Compound	Symmetry	System	observed	Method	Remark	Result
C₆H₁₂N₂O₄	P1̄	-	volume = 8.17 Å³/atom (120 K, diffraction)	r2SCAN+D3(BJ)	-	mean atomic volume 7.9 Å^3/atom
V₅Ta	P6̄2m	-	-	GGA-PBEsol	-	theoretical electronic band gap 0.00 eV
WV₃O₈	P2/m	+2.4% shear deformation between [010] and [001]	-	GGA-PBEsol	-	mean nearest-neighbour (NN) spacing 1.906 Å; shortest W–neighbor distance in the first coordination shell 1.915 Å; longest W–neighbour distance in the first coordination sphere 2.007 Å
BeGa₂Te₄	I4̄	(001) plane strained biaxially by +2%, remaining dimensions unchanged	-	PBEsol+D3(BJ)	doubtful	CBM effective mass 0.25 m₀
Ge₂MgSSe₂	P3̄m1	-	-	r2SCAN meta-GGA	-	directional harmonic mean hole mass ⟨1/m_h*⟩⁻¹ 0.183 m₀; G_H 42.40 GPa; Young's modulus (Voigt–Reuss–Hill average) 104.8 GPa; elastic stiffness coefficient c11 121.9 GPa; elastic stiffness coefficient c12 36.18 GPa
Mg3CdWO6	R3m	-	-	GGA-PBEsol	-	DOS within ~0.4 eV of E_F 0.414 states/eV per atom
Sb₂Se	C2/m	-	-	GGA-PBEsol	-	mass per unit volume 5.901 g/cm3; mean nearest-neighbour (NN) spacing 2.737 Å; unit cell dimension a 13.82 Å; lattice parameter b 4.012 Å; cell parameter along the c axis 13.42 Å; ∠(a, c) of the conventional cell 102.8 deg
NiAl3	Pmmm	+1.6% biaxial strain in the (001) plane, other dimensions held	-	PET-OMAD-S (machine-learned potential)	-	total energy per atom referenced to zero strain 5.336 meV atom⁻¹; average in-plane stress (σ_xx + σ_yy)/2 (tensile > 0) 3.732 GPa
Nb5Sb	Cmmm	-	-	PET-MAD-S 1.6 (machine-learned potential)	without LO-TO splitting	maximum zone-center phonon frequency (no LO-TO splitting) 228 cm-1
Zr3NbTi2Ge4	Amm2	+0.8% biaxial strain in the (100) plane	-	PET-MAD-S 1.6 (machine-learned potential)	-	mean atomic volume 18.1 Å^3/atom
MnIrCoPb	F-43m	on the lattice of MnIrCoGe	-	PET-OMat-S (machine-learned potential)	-	G_H 60.07 GPa; Young's modulus (Voigt–Reuss–Hill average) 170.5 GPa; elastic stiffness coefficient c11 371.4 GPa; elastic stiffness coefficient c12 340.4 GPa; elastic stiffness coefficient c44 134.8 GPa; Poisson's ratio (Voigt–Reuss–Hill average) 0.419
InGa4AlP6	Pmm2	+1% uniaxial strain along [001]	-	HSE06 hybrid DFT	-	longest P–neighbour distance in the first coordination sphere 2.520 Å; ⟨ε_⊥⟩ -0.304 %
CdO	Fm3̄m	under biaxial strain of +1% in the (110) plane	-	WC	-	DOS within ~0.2 eV of E_F 0.226 states/eV per atom; Fermi-surface average of v_F 2.259 10⁵ m/s; total energy per atom referenced to zero strain 1.856 meV atom⁻¹; average in-plane stress (σ_xx + σ_yy)/2 (tensile > 0) 2.306 GPa
ordered Cd₀.₅Zn₀.₅S	P3m1	under biaxial strain of +1% in the (0001) plane	-	DFT-LDA	-	CBM effective mass 0.15 m₀
KVBr6	F-43m	-	-	HSEsol	-	theoretical minimum vertical band gap 1.255 eV; median energy of optical transitions 2.441 eV
Mn₂Ga₂Si	P3̄m1	ferromagnetic order	-	GGA-PBEsol	-	ΔE_f -0.20 eV atom⁻¹
CaAl₂Te₄	P4̄2m	-	-	HSE06 hybrid DFT	-	ΔE_f -0.84 eV atom⁻¹
LiLaTe₂	R3̄m	-	-	HSE06 hybrid DFT	-	ΔE_f -1.58 eV atom⁻¹
ZrGa₁₂	Fm3̄m	-	-	DFT-LDA	-	DOS within ~0.4 eV of E_F 0.447 states/eV per atom
Ti₆PdIn	Pm3̄	at a pressure of 1.5 GPa	-	AM05	-	DOS within ~0.2 eV of E_F 1.284 states/eV per atom
C₉H₆FeO₈	P1̄	at a pressure of 0.5 GPa	C9H6FeO8 (P-1) at ambient pressure: volume = 11.81 Å³/atom (100 K, diffraction)	PET-MAD-S 1.6+D3(BJ) (machine-learned potential)	-	mean atomic volume 11.0 Å^3/atom
Fe₅CoNi	Cm	under biaxial strain of -1.5% in the (100) plane	-	PET-OMat-S (machine-learned potential)	-	mean atomic volume 11.4 Å^3/atom
Pb5S3SeTe	R3m	-	-	GGA-PBEsol	doubtful: the gap is so narrow that the bands may be inverted	CBM effective mass 0.12 m₀
ReWMo₂Se₈	Imm2	-	-	vdW-DF-cx	-	DOS within ~0.4 eV of E_F 0.234 states/eV per atom